Simulation summary

Q: What does DFT-PBEsol give for ordered PdSi<sub>0.75</sub>Ge<sub>0.25</sub> in Pm, no. 6?
A: The average volume per atom is 14.9 Å³ per atom.

Task: estimate the DFT-PBEsol result for Rh<sub>3</sub>Cu in Pm-3m, no. 221.
Answer: average volume per atom 13.1 Å³ per atom

Q: What does DFT-PBE give for ordered CdTe<sub>0.75</sub>Se<sub>0.25</sub> in P-43m, no. 215?
A: The average volume per atom is 34.2 Å³ per atom.

Q: What does DFT-PBE give for B2 TiCo?
A: The average volume per atom is 13.1 Å³ per atom.

Q: What does DFT-PBE give for CoFe<sub>7</sub> in Im-3m, no. 229?
A: The average volume per atom is 11.5 Å³ per atom.

Q: What does PET-MAD-S 1.6 (machine-learned potential) give for BaCO<sub>3</sub> in R3m, no. 160?
A: The average volume per atom is 14.8 Å³ per atom.
Experimentally, BaCO3 (Pnma) has a volume of 15.22 Å³/atom (diffraction).

Q: What does DFT-PBEsol give for ordered Ge<sub>0.5</sub>Si<sub>0.5</sub>O<sub>2</sub> in C222<sub>1</sub>, no. 20?
A: The average volume per atom is 14.5 Å³ per atom.

Q: What does SevenNet-l3i5 (machine-learned potential) give for α-quartz SiO<sub>2</sub> in P3<sub>1</sub>21, no. 152?
A: The average volume per atom is 13.4 Å³ per atom.
Experimentally, it has a volume of 12.56 Å³/atom (298 K, diffraction).

Q: What does DFT-PBEsol give for CoFe in Pm-3m, no. 221?
A: The average volume per atom is 10.9 Å³ per atom.
Experiment gives it a volume of 11.66 Å³/atom (diffraction).

Q: What does DFT (LDA) give for CrMo<sub>2</sub>WN<sub>4</sub> in P-3m1, no. 164?
A: The average volume per atom is 9.3 Å³ per atom.

Task: estimate the DFT-PBE result for Pb<sub>2</sub>SnSiO<sub>8</sub> in P2, no. 3.
Answer: average volume per atom 12.4 Å³ per atom

Task: estimate the DFT (r2SCAN) result for CrCsS<sub>2</sub> in R-3m, no. 166.
Answer: average volume per atom 23.1 Å³ per atom